Calculated properties

When Mn4Al3 (I4/mmm, no. 139) is calculated with PET-OMat-S (machine-learned potential), the elastic stiffness constant C44 is 163.7 GPa, the ν_H is 0.221, the longitudinal sound velocity v_l (polycrystalline) is 7.116 km/s, the isotropic aggregate V_S is 4.260 km/s and the θ_D from the mean sound velocity is 612.3 K.
As measured, FeSi4P4 (P1) has a band gap of 1.18 eV (powder, diffuse reflectance). We ran WC on FeSi4P4 (P1, no. 1) and found that its theoretical energy gap is 0.95 eV.
When P(Se) in ordered Mg0.5Cd0.5Se (P-4m2, no. 115) (1 out of 16) is calculated with r²SCAN+rVV10, the net spin magnetisation per cell is 1 μB and the maximum spin magnetic moment on a single atom is 0.293 μB.
When the (11-20) LuLaO2 surface (R-3m, no. 166) (8.4 Å thick) is calculated with hybrid DFT (HSE06), the electronic density of states near the Fermi level (within about 0.2 eV) is 0.350 states/eV per atom.
When a neutral Al vacancy in Sr2HfAlO6 (Fm-3m) (40-atom cell) is calculated with r²SCAN-L, the electronic density of states near the Fermi level (within about 0.4 eV) is 0.643 states/eV per atom.
We ran EAM (force field) on the (110) surface of TaAu2Cu (P4mm) (6.1 Å film) and found that its specific surface energy is 1.39 J/m2.
When a sheet of ordered GeS0.5Te0.5 (Pmc21, no. 26) (1 layer thick) is calculated with HISS, the theoretical minimum direct band gap is 1.636 eV and the harmonic mean of the directional hole effective masses is 0.825 m_0.
We ran PET-OMAD-S (machine-learned potential) on Sn6Te3Se2 (C2/m, no. 12) and found that its arithmetic mean of the Voigt and Reuss shear moduli is 11.32 GPa, its Hill-averaged Young's modulus is 30.82 GPa, its highest phonon frequency at q = 0 for the cell used in the calculation is 148.7 1/cm, its ν_H is 0.361, its longitudinal sound velocity v_l (polycrystalline) is 2.805 km/s and its isotropic aggregate V_S is 1.307 km/s.
We ran hybrid DFT (HSE06) on neutral Vac(Y) in YRh2As2 (P4/nmm, no. 129) (30-atom supercell) and found that its electronic density of states near the Fermi level (within about 0.4 eV) is 0.445 states/eV per atom.
When Np2TaRh9 (P-3m1, no. 164) is calculated with HISS (remark: doubtful: the cell isn't fully relaxed), the electronic density of states near the Fermi level (within about 0.4 eV) is 0.451 states/eV per atom, the spin polarisation near the Fermi level is 0.27 %, the maximum spin magnetic moment on a single atom is 2.879 μB and the mixing energy relative to NpRh3 and TaRh3 in the Pm-3m structure is 14.19 meV atom⁻¹.
We ran hybrid DFT (HSE06) on the (11-20) MgBiO3 surface (R-3, no. 148) (5.6 Å thick) and found that its conduction band minimum below the vacuum level is 4.48 eV.
We ran HSE06+D3(BJ) on neutral S(Se) (site 5 of 6) in TaSn3S2Se6 (P3m1, no. 156) (36-atom simulation cell, with respect to the elemental phases) (remark: doubtful: it includes the strain energy of another functional's geometry) and found that its energy of formation is -0.26 eV.
When the (0001) surface of CdO (P63/mmc) (7.1 Å film) is calculated with DFT (PBEsol), the conduction band minimum below the vacuum level is 4.94 eV.
When Y2Pt3ZnCd2 (Cm) is calculated with DFT (PBEsol), the electronic density of states near the Fermi level (within about 0.4 eV) is 0.455 states/eV per atom.
We ran PET-OMat-S (machine-learned potential) on the (11-20) Ti2PtAgAl2 surface (P-6m2, no. 187) (8.8 Å thick) and found that its specific surface energy is 1.52 J/m2.
When Hf8AlGa3S2 (P1) is calculated with DFT (r2SCAN), the ΔE_f is -0.79 eV atom⁻¹.